Crystal	Symmetry	System	Theory	Volume [Å³ per atom]	measured
PdNi2Ga	P4/mmm	-1.6% biaxial strain in the (110) plane	PET-OMat-S (machine-learned potential)	12	-
hcp scandium	P6_3/mmc	-	r²SCAN	25	volume 24.81 Å³/atom (diffraction)
CaInAlCl6	P312	-	LDA	27	-
Ca2AuBi	Fm-3m	-	LDA	25	-
In3GaSe4	R3m	+3% biaxial strain in the (0001) plane	r2SCAN+D3(BJ)-ATM	29	-
K2Li4BiSb	Pmm2	-0.75% uniaxial strain along [001]	MACE-MPA-0 (machine-learned potential)	29	-
Ga2Te5	I4/m	-	r²SCAN	33	-
Ta2NbRu2Cu	P4mm	-	PBEsol	15	-